DFT results

In experiments on unstrained MoTe2 (P63/mmc), the smallest direct gap is 1.03 eV (room-temperature photoluminescence).
Task: estimate the HSE06@PBE result for 2H-MoTe2 in P63/mmc (-1% biaxial strain in the (0001) plane).
Answer: calculated minimum direct band gap 1.618 eV

Task: estimate the PET-OMat-S (machine-learned potential) result for NiSbSc in F-43m (in the unit cell of LuNiSb).
Answer: polycrystalline P-wave velocity 4.942 km s⁻¹, transverse wave speed cT in a polycrystalline solid 3.021 km s⁻¹ and elastic Debye temperature θD 363.4 K

Q: What does GGA-PBEsol give for MgZn7O8 in C2/m (-1% biaxial strain in the (001) plane)?
A: The total energy per atom referenced to zero strain is 1.832 meV/atom and the mean in-plane stress (negative in compression) is -2.869 GPa.

Q: What does GGA-PBEsol give for Li3SbS4 in I-43m?
A: The volume per atom is 19.1 Å³ per atom.

Measurements on MnTe (F-43m) find a Young's modulus of 34 GPa (film, nanoindentation on the).
Task: estimate the PET-OMat-S (machine-learned potential) result for rock salt MnTe (remark: not the ground state).
Answer: polycrystalline shear modulus in the Voigt-Reuss-Hill approximation 22.75 GPa, E_VRH 58.94 GPa, C11 99.18 GPa, C12 22.33 GPa, C44 15.79 GPa and Voigt-Reuss-Hill Poisson ratio ν_VRH 0.295

Task: estimate the GGA-PBE result for GaIn2Sb3 in Imm2 (in the unit cell of In2AlSb3).
Answer: calculated band-gap energy 0.00 eV

Task: estimate the GGA-PBE result for AlHf4N3 in P63/mmc.
Answer: crystallographic density Dx 11.84 g/cm3, average nearest-neighbor distance 2.334 Å, a-axis length 3.196 Å, c 24.82 Å and mean first-shell distance at the Hf site 2.259 Å

Q: What does GGA-PBEsol give for Al2AsGaN2 in P3m1?
A: The bulk modulus K is 123 GPa.

Task: estimate the GLLB-SC result for O5Ta2 in Cmmm (remark: doubtful).
Answer: electron effective mass 0.55 m_0

Q: What does WC give for Bi2InN3 in Immm?
A: The electronic density of states near the Fermi level (within about 0.2 eV) is 0.098 states/eV per atom.

Task: estimate the GFN1-xTB (tight binding) result for As2In6P3Sb in P3m1.
Answer: volume per atom 28.2 Å³ per atom

Task: estimate the GLLB-SC result for Al4GaN6Y in Cm.
Answer: calculated minimum direct band gap 4.821 eV

Q: What does MACE-MPA-0 (machine-learned potential) give for Co2Ni in P4/nmm?
A: The lowest q = 0 optical phonon frequency ν_opt (minus sign if imaginary) is 108.1 cm-1.

Task: estimate the GGA-PBEsol result for KAgCl2 in P4/mmm.
Answer: lowest q = 0 optical phonon frequency ν_opt (minus sign if imaginary) -48.71 cm-1

As measured, RuV (Pm-3m) has a volume of 13.37 Å³/atom (diffraction).
Q: What does LDA give for B2 RuV?
A: The volume per atom is 12.8 Å³ per atom.

Task: estimate the PBE0@PBE result for Al12As8PSb3 in Cm (ε_biax = +0.5% in the (001) plane).
Answer: calculated minimum direct band gap 2.760 eV